Simulation summary

Sc4Os2InAl (space group #47); PBEsol (remark: doubtful: it includes the strain energy of another functional's geometry); ΔEf -0.50 eV atom⁻¹
Sc4GaN5 (space group #71); r2SCAN+rVV10; ΔEf -1.83 eV atom⁻¹
GeSc2Se2Te2 (space group #119); LDA; ΔEf -0.97 eV atom⁻¹
GaAl2PAs2 (space group #44); PET-MAD-S 1.6 (machine-learned potential); ΔEf -0.59 eV atom⁻¹
TiMoS4 (space group Cm); optB88-vdW; ΔEf -1.18 eV atom⁻¹
In4Ga2Sb3As3 (space group Cm); PET-MAD-S 1.6 (machine-learned potential); ΔEf -0.28 eV atom⁻¹
HfMoSe3Te (space group P3m1); r2SCAN+rVV10; ΔEf -0.81 eV atom⁻¹
Ca2TiSbO6 (space group #123); LAK (remark: doubtful: it includes the strain energy of another functional's geometry); ΔEf -2.74 eV atom⁻¹
LiPF4 (space group #215); PET-MAD-S 1.6 (machine-learned potential); ΔEf -2.17 eV atom⁻¹
Re2Se3Te (space group #31); PBEsol (remark: doubtful: it includes the strain energy of another functional's geometry); ΔEf -0.04 eV atom⁻¹
Pb2Si3C2Ge3 (space group R3m); PBE; ΔEf 0.50 eV atom⁻¹
Sn4S7Se (space group Pm); PBE+D3(BJ); ΔEf -0.51 eV atom⁻¹
LaYTa2O8 (space group #5); LDA (remark: doubtful: it includes the strain energy of another functional's geometry); ΔEf -3.63 eV atom⁻¹
W2MoSi6 (space group C2/m); PET-MAD-S 1.6 (machine-learned potential); ΔEf -0.37 eV atom⁻¹
Sb2SSeI2 (space group #31); PBEsol+D3(BJ) (remark: doubtful: it includes the strain energy of another functional's geometry); ΔEf -0.63 eV atom⁻¹
rock-salt LiCl (space group #225); SCAN; ΔEf -2.10 eV atom⁻¹ [experimental value: formation enthalpy = -409 kJ/mol, or -2.12 eV/atom (298 K, thermochemical tables)]